First-principles data

crystal & space group & case & method & result & measured \\
\hline
AlGa2N3 & Immm & -3% uniaxial strain along [100] & GGA-PBEsol & energy relative to the unstrained cell 12.03 meV/atom; uniaxial stress, positive in tension -14.59 GPa & - \\
cesium silicofluoride & Fm-3m & - & CHGNet 0.3.0 (machine-learned potential) & volume 20 Å³ per atom & volume 19.52 Å³/atom (diffraction) \\
SnGeSTe & R3m & - & WC & calculated smallest direct gap 0.199 eV & - \\
TiSiO4 & F-43m & - & GW (G0W0 from PBE) & calculated smallest direct gap 7.103 eV & - \\